DFT results

Q: What does DFT-r2SCAN give for Ir5 Sb5 Ta4 [I-4, #82]?
A: The bulk/shear modulus ratio is 2.50, the longitudinal wave speed cL is 4.54 km/s, the transverse elastic wave velocity vt is 2.32 km/s, the average sound velocity is 2.59 km/s, the Debye temperature θD is 280 K and the minimal lattice thermal conductivity (k_min) is 0.67 W/(m·K).

Q: What does DFT-r2SCAN give for H10 O18 S2 Zn7 [P-1, #2]?
A: The bulk/shear modulus ratio is 2.60, the longitudinal wave speed cL is 5.12 km/s, the transverse elastic wave velocity vt is 2.58 km/s, the average sound velocity is 2.89 km/s, the Debye temperature θD is 404 K and the minimal lattice thermal conductivity (k_min) is 1.3 W/(m·K).

Q: What does DFT-r2SCAN give for Co4 Nb2 P3 [P-62m, #189] (remark: metallic, and in good metals electrons carry most of the heat)?
A: The bulk/shear modulus ratio is 1.98, the longitudinal wave speed cL is 7.21 km/s, the transverse elastic wave velocity vt is 3.96 km/s, the average sound velocity is 4.42 km/s, the Debye temperature θD is 573 K and the minimal lattice thermal conductivity (k_min) is 1.6 W/(m·K).

Task: estimate the DFT-r2SCAN result for Pd1 Sb1 Sn1 [P21/c, #14] (remark: metallic, and in good metals electrons carry most of the heat).
Answer: bulk/shear modulus ratio 2.29, longitudinal wave speed cL 4.10 km/s, transverse elastic wave velocity vt 2.15 km/s, average sound velocity 2.41 km/s, Debye temperature θD 252 K and minimal lattice thermal conductivity (k_min) 0.58 W/(m·K)

Q: What does DFT-r2SCAN give for Ca2 Ir1 La1 O6 [P21/c, #14]?
A: The bulk/shear modulus ratio is 2.53, the longitudinal wave speed cL is 5.65 km/s, the transverse elastic wave velocity vt is 2.88 km/s, the average sound velocity is 3.22 km/s, the Debye temperature θD is 401 K and the minimal lattice thermal conductivity (k_min) is 1.1 W/(m·K).

Task: estimate the DFT-r2SCAN result for Ga1 Ni9 Zn2 [P4/mmm, #123] (remark: metallic, and in good metals electrons carry most of the heat).
Answer: bulk/shear modulus ratio 2.43, longitudinal wave speed cL 5.77 km/s, transverse elastic wave velocity vt 2.98 km/s, average sound velocity 3.33 km/s, Debye temperature θD 446 K and minimal lattice thermal conductivity (k_min) 1.3 W/(m·K)

Task: estimate the DFT-r2SCAN result for Mg2 O7 Sn2 Sr1 [I4/mmm, #139].
Answer: bulk/shear modulus ratio 1.71, longitudinal wave speed cL 7.07 km/s, transverse elastic wave velocity vt 4.06 km/s, average sound velocity 4.51 km/s, Debye temperature θD 585 K and minimal lattice thermal conductivity (k_min) 1.6 W/(m·K)

Task: estimate the r²SCAN+rVV10 result for Cr1 Mn2 Se6 [C2/m, #12] (remark: metallic, and in good metals electrons carry most of the heat).
Answer: bulk/shear modulus ratio 2.65, longitudinal wave speed cL 3.22 km/s, transverse elastic wave velocity vt 1.62 km/s, average sound velocity 1.81 km/s, Debye temperature θD 195 K and minimal lattice thermal conductivity (k_min) 0.47 W/(m·K)

Task: estimate the DFT-r2SCAN result for Bi3 Zn1 Zr5 [P63/mcm, #193] (remark: metallic, and in good metals electrons carry most of the heat).
Answer: bulk/shear modulus ratio 1.69, longitudinal wave speed cL 4.52 km/s, transverse elastic wave velocity vt 2.60 km/s, average sound velocity 2.89 km/s, Debye temperature θD 306 K and minimal lattice thermal conductivity (k_min) 0.69 W/(m·K)

Task: estimate the DFT-r2SCAN result for Bi2 O14 Sr3 V3 [P-1, #2] (remark: metallic, and in good metals electrons carry most of the heat).
Answer: bulk/shear modulus ratio 2.31, longitudinal wave speed cL 4.25 km/s, transverse elastic wave velocity vt 2.23 km/s, average sound velocity 2.49 km/s, Debye temperature θD 303 K and minimal lattice thermal conductivity (k_min) 0.81 W/(m·K)

Task: estimate the DFT-r2SCAN result for Y3Rh2Ga4 [C2/m] (remark: metallic, and in good metals electrons carry most of the heat).
Answer: bulk/shear modulus ratio 2.41, longitudinal wave speed cL 4.52 km/s, transverse elastic wave velocity vt 2.34 km/s, average sound velocity 2.62 km/s, Debye temperature θD 288 K and minimal lattice thermal conductivity (k_min) 0.70 W/(m·K)

Q: What does r²SCAN+rVV10 give for Cl1 Rh1 Te1 [C2/m, #12]?
A: The bulk/shear modulus ratio is 1.87, the longitudinal wave speed cL is 3.11 km/s, the transverse elastic wave velocity vt is 1.74 km/s, the average sound velocity is 1.93 km/s, the Debye temperature θD is 202 K and the minimal lattice thermal conductivity (k_min) is 0.45 W/(m·K).

Q: What does DFT-r2SCAN give for Na3SbS3 [P213]?
A: The bulk/shear modulus ratio is 1.93, the longitudinal wave speed cL is 3.81 km/s, the transverse elastic wave velocity vt is 2.11 km/s, the average sound velocity is 2.35 km/s, the Debye temperature θD is 245 K and the minimal lattice thermal conductivity (k_min) is 0.55 W/(m·K).

Task: estimate the DFT-r2SCAN result for Al5 Ba1 Co2 [Immm, #71] (remark: metallic, and in good metals electrons carry most of the heat).
Answer: bulk/shear modulus ratio 1.24, longitudinal wave speed cL 5.37 km/s, transverse elastic wave velocity vt 3.35 km/s, average sound velocity 3.69 km/s, Debye temperature θD 414 K and minimal lattice thermal conductivity (k_min) 0.95 W/(m·K)

Q: What does DFT-r2SCAN give for Ca2AgO3 [C2/m]?
A: The bulk/shear modulus ratio is 1.85, the longitudinal wave speed cL is 6.19 km/s, the transverse elastic wave velocity vt is 3.47 km/s, the average sound velocity is 3.86 km/s, the Debye temperature θD is 483 K and the minimal lattice thermal conductivity (k_min) is 1.3 W/(m·K).

Q: What does DFT-r2SCAN give for As1 In1 Ni5 [P4/mmm, #123] (remark: metallic, and in good metals electrons carry most of the heat)?
A: The bulk/shear modulus ratio is 2.48, the longitudinal wave speed cL is 5.48 km/s, the transverse elastic wave velocity vt is 2.80 km/s, the average sound velocity is 3.14 km/s, the Debye temperature θD is 400 K and the minimal lattice thermal conductivity (k_min) is 1.1 W/(m·K).

Task: estimate the r²SCAN+rVV10 result for La6 P2 Sb3 Se1 [C2/m, #12] (remark: metallic, and in good metals electrons carry most of the heat).
Answer: bulk/shear modulus ratio 1.71, longitudinal wave speed cL 4.47 km/s, transverse elastic wave velocity vt 2.56 km/s, average sound velocity 2.84 km/s, Debye temperature θD 269 K and minimal lattice thermal conductivity (k_min) 0.54 W/(m·K)

Task: estimate the r²SCAN+rVV10 result for Ge1 In1 Te3 [R-3, #148].
Answer: bulk/shear modulus ratio 1.76, longitudinal wave speed cL 2.81 km/s, transverse elastic wave velocity vt 1.60 km/s, average sound velocity 1.77 km/s, Debye temperature θD 167 K and minimal lattice thermal conductivity (k_min) 0.33 W/(m·K)
Experiment gives it a longitudinal speed of sound of 2.842 km/s (polycrystal), a transverse speed of sound of 1.709 km/s (polycrystal) and a mean speed of sound of 1.891 km/s (polycrystal, Debye average of longitudinal and transverse speeds).

Task: estimate the DFT-r2SCAN result for LaRhZn [Pnma] (remark: metallic, and in good metals electrons carry most of the heat).
Answer: bulk/shear modulus ratio 3.20, longitudinal wave speed cL 3.87 km/s, transverse elastic wave velocity vt 1.82 km/s, average sound velocity 2.05 km/s, Debye temperature θD 222 K and minimal lattice thermal conductivity (k_min) 0.56 W/(m·K)

Q: What does DFT-r2SCAN give for Ir2 Sr4 Zn3 [C2/m, #12] (remark: metallic, and in good metals electrons carry most of the heat)?
A: The bulk/shear modulus ratio is 1.91, the longitudinal wave speed cL is 3.08 km/s, the transverse elastic wave velocity vt is 1.71 km/s, the average sound velocity is 1.91 km/s, the Debye temperature θD is 190 K and the minimal lattice thermal conductivity (k_min) is 0.40 W/(m·K).

Task: estimate the DFT-r2SCAN result for Si3 Ti3 V2 [P63/mcm, #193] (remark: metallic, and in good metals electrons carry most of the heat).
Answer: bulk/shear modulus ratio 1.48, longitudinal wave speed cL 8.00 km/s, transverse elastic wave velocity vt 4.77 km/s, average sound velocity 5.28 km/s, Debye temperature θD 648 K and minimal lattice thermal conductivity (k_min) 1.7 W/(m·K)

Task: estimate the r²SCAN+rVV10 result for Cs3 Sb1 Se3 [P213, #198].
Answer: bulk/shear modulus ratio 2.23, longitudinal wave speed cL 2.18 km/s, transverse elastic wave velocity vt 1.15 km/s, average sound velocity 1.29 km/s, Debye temperature θD 111 K and minimal lattice thermal conductivity (k_min) 0.21 W/(m·K)

Q: What does DFT-r2SCAN give for Hf1 N5 Y4 [I4, #79] (remark: metallic, and in good metals electrons carry most of the heat)?
A: The bulk/shear modulus ratio is 1.31, the longitudinal wave speed cL is 7.11 km/s, the transverse elastic wave velocity vt is 4.37 km/s, the average sound velocity is 4.83 km/s, the Debye temperature θD is 598 K and the minimal lattice thermal conductivity (k_min) is 1.5 W/(m·K).

Task: estimate the DFT-r2SCAN result for Ag2 Y1 Zn9 [R-3m, #166] (remark: metallic, and in good metals electrons carry most of the heat).
Answer: bulk/shear modulus ratio 2.18, longitudinal wave speed cL 4.34 km/s, transverse elastic wave velocity vt 2.32 km/s, average sound velocity 2.59 km/s, Debye temperature θD 307 K and minimal lattice thermal conductivity (k_min) 0.79 W/(m·K)